PtGe₂O₆ in #136, temperature: 300, grain: 20 | Boltzmann equation in r2SCAN | isotropic average of the lattice thermal conductivity tensor at room temperature (Boltzmann transport, r2SCAN meta-GGA): 35.76 W/(m K) | lattice thermal conductivity along the least conductive direction at room temperature (BTE, r2SCAN): 31.71 W/(m K) | κL,max/κL,min at room temperature (r2SCAN, BTE): 1.38 | average relative linewidth ⟨Γ/ω⟩ at room temperature from the r2SCAN phonon Boltzmann equation: 0.7 % | fraction of the phonon thermal conductivity carried by interband tunneling at room temperature (r2SCAN BTE): 1 % | lattice contribution to the thermal conductivity κ_lat (300 K, 20 nm grains, r2SCAN): 8.7 W/(m K)
Mg₄GeS₅ in #79 | r²SCAN | energy above the lowest-energy combination of other phases: 69 meV/atom
AuTlAs₂ in #12 | r²SCAN | calculated band gap Eg: 0.0 eV
Ca2HgN in R-3m | r2SCAN+rVV10, from the optical spectrum | Drude plasma energy ħω_p: 4.17 eV
Li2BC in P-6m2 | r2SCAN+rVV10, for the best-conducting or the mean polarisation | interband onset energy (interband ε₂ = 1, best-conducting or average polarisation): 1.79 eV | first plasmon energy Ep (best-conducting or mean polarisation): 5.55 eV
Heusler ScPd2In in Fm-3m, wavelength: 633, thickness: 10 | PBEsol, from the optical spectrum | Drude plasma energy ħω_p: 5.76 eV
half-Heusler titanium nickel tin | HSE | calculated band gap Eg: 0.6 eV
monoclinic aluminum niobate | optB86b-vdW | net spin moment: 0.0 μB per atom
ScSI in #59 | r2SCAN+D4 | calculated Kane energy at the minimum direct band gap: 0.67 eV
Li2BeF4 in Pnma | r2SCAN+rVV10 | low-frequency dielectric constant: 6
Re2Pt4Si in P4/mmm | r²SCAN | calculated density: 18.51 g/cm³ | energy above the lowest-energy combination of other phases: 204 meV/atom | E_coh per atom: 6.31 eV per atom | density of states at the Fermi energy: 0.76 per eV per atom
Ba₆PdPt in #148 | r²SCAN | hyperbolic window width ΔE: 0.00 eV | C*ab: 16 | lightness index L*: 79 | a*: -8 | CIELAB yellow-blue coordinate b*: 13 | lowest plasma energy ħω_p over all polarisations: 1.93 eV
K2Sn2O3 in R32 | GGA-PBEsol | volume per atom: 21 Å³/atom [experiment: K2Sn2O3 (R-3m): volume 21.28 Å³/atom (diffraction)]
ordered Ta₀.₅Nb₀.₅NCl in #59 | r2SCAN+rVV10, for the best-conducting or the mean polarisation | first plasmon energy Ep (best-conducting or mean polarisation): 2.81 eV
Mg₂IrB₂ in #71 | r²SCAN | calculated density: 7.23 g/cm³ | energy above the lowest-energy combination of other phases: 111 meV/atom | E_coh per atom: 4.86 eV per atom | density of states at the Fermi energy: 0.32 per eV per atom
Li₆HgBi in #187 | r2SCAN+rVV10 | hyperbolic window width ΔE: 0.00 eV | C*ab: 9 | lightness index L*: 64 | a*: -9 | CIELAB yellow-blue coordinate b*: 3 | lowest plasma energy ħω_p over all polarisations: 2.68 eV
CaIrSn₂ in #63 | r²SCAN | ⟨σ_abs⟩/V over the 700–1350 nm band for a small sphere in H₂O: 7.2 μm² per μm³ | ⟨σ_abs⟩/V over the 400–700 nm band for a small sphere in H₂O: 15.4 μm² per μm³
HgCrF₈ in #148 | the Bethe-Salpeter equation (on r2SCAN's bands) | lowest singlet exciton binding energy from the Bethe–Salpeter equation: 0.530 eV | E(first bright exciton) − E(S1): 0.000 meV | total oscillator strength f_tot of the first bright exciton: 0.97 per nm³ | exciton singlet–triplet splitting: 109.5 meV
Co2Ir7C in P-3m1 | r²SCAN | ΔHf: 0.1 eV per atom
sodium tetrabromoaluminate (NaAlBr₄) in #121 | r2SCAN+rVV10 | volume per atom: 32 Å³/atom
LaRuBN in #129 | anisotropic Eliashberg theory in PBEsol | critical temperature within the anisotropic Migdal–Eliashberg formalism: 8.6 K
LiLaI₂ in #166 | r2SCAN+rVV10 | calculated band gap Eg: 0.0 eV
Ba₄InSn₃ in #25 | r²SCAN | intraband plasma energy at the r2SCAN level: 1.76 eV | ρ(300 K) for 8 nm × 8 nm wire from r2SCAN: 77.7 μΩ-cm | ρph(77 K) from Ziman's resistivity formula: 20.40 μΩ-cm | r2SCAN phonon-limited TCR at room temperature: 0.34 % per K | electron transport lifetime τtr at room temperature (Drude model, r2SCAN): 17.2 fs | maximum-to-minimum directional resistivity ratio from the r²SCAN functional: 44.47
sodium metavanadate (NaVO₃) in #40 | r²SCAN | calculated density: 2.74 g/cm³ | E_coh per atom: 5.27 eV per atom [experiment: NaVO3 (β, metamunirite, Pnma): density 2.92 g/cm³ (calculated from unit cell, X-ray)]